Simulation summary

fluorite-type lanthanum dihydride | DFT-PBE | formation energy: -0.6 eV atom⁻¹ [experimental value: formation enthalpy -208 kJ/mol (roughly)]
iseite (Mn2Mo3O8) | revPBE+D3 (remark: D3 may have made this false) | formation energy: -1.7 eV atom⁻¹
copper(II) aluminate (CuAl2O4) (Fd-3m, No. 227) | revTPSS | formation energy: -2.3 eV atom⁻¹ [experimental value: formation enthalpy -1824 kJ/mol (powder, DSC of the reaction with CO)]
zinc-blende cadmium monosulfide | SCAN | formation energy: -0.8 eV atom⁻¹ [experimental value: formation enthalpy -147.6 kJ/mol (powder, 298 K, oxide melt drop solution calorimetry)]
orthorhombic diruthenium trisilicide | RPBE | formation energy: -0.6 eV atom⁻¹
C14 ZrAl2 (P63/mmc) | DFT (r2SCAN) | formation energy: -0.6 eV atom⁻¹ [experimental value: formation enthalpy -168.9 kJ/mol (C14 Laves, MgZn2 type (hP12), 298 K, solution calorimetry in liquid Al)]
TlBiS2 (R-3m) | r2SCAN+rVV10 | formation energy: -0.5 eV atom⁻¹
K3CdB5O10 (P21/c, No. 14) | HSEsol (remark: it relaxed far from the starting structure) | formation energy: -2.4 eV atom⁻¹
gallium(III) fluoride (GaF3) (R-3c, No. 167) | r2SCAN-L | formation energy: -2.7 eV atom⁻¹ [experimental value: formation enthalpy -278 kcal/mol (single crystal, 298 K)]
dipotassium telluride (K2Te) (Fm-3m, No. 225) | r2SCAN+rVV10, corrected for spin-orbit coupling | formation energy: -1.2 eV atom⁻¹
Na3Si17 (Fd-3m, No. 227) | rVV10 | formation energy: 0.0 eV atom⁻¹
X2-yttrium oxyorthosilicate (C2/c, No. 15) | DFT-PBE | formation energy: -3.4 eV atom⁻¹ [experimental value: formation enthalpy -2868 kJ/mol (high-temperature drop solution calorimetry)]
B1 rubidium fluoride | MACE-MPA-0 (a learned potential that was trained on PBE), at its own relaxed structure and not DFT's | formation energy: -2.6 eV atom⁻¹ [experimental value: formation enthalpy -2.888 eV/atom (from solid metal and gaseous halogen)]
BaMn2P2 (I4/mmm, No. 139) | r2SCAN+D4 | formation energy: -1.1 eV atom⁻¹
β-NbPt3 | LAK | formation energy: -0.7 eV atom⁻¹
chalcopyrite silver indium disulfide (I-42d, No. 122) | BEEF-vdW | formation energy: -0.4 eV atom⁻¹